First-principles data

Compound, Symmetry, System, Theory, Remark, Result, expt.
Fe1 Ni10 Pt1, "C2/m, #12", -, MACE-MPA-0 (machine-learned potential), -, "Voigt–Reuss–Hill shear modulus 93.16 GPa; aggregate Young's modulus Y (VRH) 243.9 GPa; max. Γ phonon freq. (computed cell) 273.5 1/cm; energy of mixing ΔE_mix (reference states: FeNi5 and PtNi5, both in space group Cmmm) 9.406 meV per atom; Poisson's ratio (Hill) 0.309; longitudinal acoustic velocity (polycrystalline average) 5.773 km s⁻¹", -
Pd1 Pt1 Sb1, "F-43m, #216", -, PET-MAD-S 1.6 (machine-learned potential), -, min. optical phonon freq. at Γ (imag. as negative) 132.3 1/cm, -
Cl3 P1 Zn3, "Pm, #6", -, DFT (PBEsol), -, min. optical phonon freq. at Γ (imag. as negative) 53.58 1/cm; mean electronic dielectric constant ε_∞ 4.422; mean long-wavelength refractive index 2.103, -
Nb1 O4 Sr2, "I4/mmm, #139", +1% uniaxial strain along [110], DFT (PBEsol), -, calculated bandgap energy 0.00 eV, -
lanthanum oxide (La2O3), "R-3, #148", -, DFT (r2SCAN), -, min. optical phonon freq. at Γ (imag. as negative) 96.90 1/cm; orientation-averaged phonon thermal conductivity at 300 K 4.825 W/(m K); phonon thermal conductivity κ_ph in the plane normal to c at 300 K 5.532 W/(m K); phonon thermal conductivity along the c-axis at 300 K 3.413 W/(m K); direction-averaged lattice contribution to the thermal conductivity at 300 K with every element isotopically pure 4.826 W/(m K), -
Ni3 Sr2, "Immm, #71", -, AM05, -, DOS near E_F (about ±0.2 eV) 0.644 states/eV per atom, -
lithium hexafluorotantalate (LiTaF6), "Fm-3m, #225", -, DFT (r2SCAN), -, total (electronic + ionic) dielectric constant 5.5, -
Ag1 Pd1 Pt3, "C2/c, #15", -, DFT-LDA, doubtful: it includes the strain energy of another functional's geometry, E_form 0.03 eV per atom, -
Ag1 Hf1 Pd1 Zn1, "F-43m, #216", -, DFT (PBEsol), -, min. optical phonon freq. at Γ (imag. as negative) 103.3 1/cm, -
ordered Ba0.5Ca0.5Se, "P63/mmc, #194", on the lattice of BaCaS2, HISS, -, min. optical phonon freq. at Γ (imag. as negative) 65.98 1/cm, -
BeHg4Se5, I-4, "+2% biaxial strain in the (001) plane, other dimensions held", vdW-DF2, -, min. optical phonon freq. at Γ (imag. as negative) 16.10 1/cm, -
ordered Ga2GeTe0.5Se0.5, "I-4, #82", -, GLLB-SC, -, effective mass of electrons 0.03 mₑ, -
Ge2 In3 Rh1 Zr3, "P-62m, #189", -, DFT (r2SCAN), -, V/N 19.5 Å^3/atom, -
Ag2 In4 Ni1, "R-3m, #166", -, DFT (r2SCAN), -, min. optical phonon freq. at Γ (imag. as negative) 61.00 1/cm, -
RbLaSe2, P-3m1, -, DFT (r2SCAN), -, effective mass of electrons 0.78 mₑ, -
Ca2 La1 Se3, "Immm, #71", -, rVV10, -, min. optical phonon freq. at Γ (imag. as negative) 83.70 1/cm, -
high-pressure orthorhombic iron tetraphosphide, -, -, LDA+U, -, V/N 13.6 Å^3/atom, volume = 14.13 Å³/atom (diffraction)
Ag1 Pd5 Te1, "P4/mmm, #123", -, HISS, -, min. optical phonon freq. at Γ (imag. as negative) 88.63 1/cm, -
As2 Mg2 Sr1, "P-3m1, #164", on the lattice of SrMg2P2, B3LYP, -, calculated lowest direct bandgap 3.122 eV, -
CsOsF6, R-3m, +1.2% shear strain between [1-100] and [11-20], HSE12s, without LO-TO splitting, highest optical phonon frequency at Γ 714 1/cm, -
CsRbAuBi, Ama2, -, GAM, doubtful: it includes the strain energy of another functional's geometry, E_form -0.31 eV per atom, -
Ca1 Mg5 P4, "P-3m1, #164", +0.8% biaxial strain in the (0001) plane, DFT (r2SCAN), -, V/N 20.7 Å^3/atom, -
ordered PtGe0.5Si0.5, "Fm-3m, #225", -, MS2, -, DOS near E_F (about ±0.2 eV) 0.358 states/eV per atom; ⟨v_F⟩ 9.293 10⁵ m/s, -
MgTi, Cmme, -, DFT (PBEsol), -, E_form 0.03 eV per atom, -